DFT results

Sc3InN2As2 [P3m1]; DFT-HSE06; mean atomic volume 20 Å³/atom
AuCs2Br [R-3m]; DFT-HSE06; mean atomic volume 51 Å³/atom
Al5As4Sb [R3m]; WC; mean atomic volume 25 Å³/atom
BiTl4Sb3 [I4/mmm]; HSE06+D3(BJ); mean atomic volume 28 Å³/atom
Zr3HfN2 [Amm2]; DFT-r2SCAN; mean atomic volume 16 Å³/atom
wurtzite CdSe [P63mc], -0.5% biaxial strain in the (11-20) plane; bond-order (force field); mean atomic volume 27 Å³/atom; vs expt.: unstrained CdSe (P63mc): volume = 28.05 Å³/atom (diffraction)
ZnK2Se2 [Ibam]; DFT-r2SCAN; mean atomic volume 29 Å³/atom
delta-SnAu, uniaxially strained by -1% along [0001]; rev-vdW-DF2; mean atomic volume 24 Å³/atom; vs expt.: unstrained SnAu (P63/mmc): volume = 22.35 Å³/atom (diffraction)
KSrCO3F [P-6m2], -1% biaxial strain in the (0001) plane; DFT (LDA); mean atomic volume 15 Å³/atom; vs expt.: unstrained KSrCO3F (P-6m2): volume = 16.07 Å³/atom (293 K, diffraction)
Ga2BP3 [P3m1], uniaxially strained by +2.4% along [0001]; DFT-r2SCAN; mean atomic volume 18 Å³/atom
WO3 [P-421m]; PBE0; mean atomic volume 14 Å³/atom; vs expt.: WO3 (P21/c): volume = 13.22 Å³/atom (diffraction)
Bi2Pd4Zr3As2 [I-42m]; DFT-PBEsol; mean atomic volume 22 Å³/atom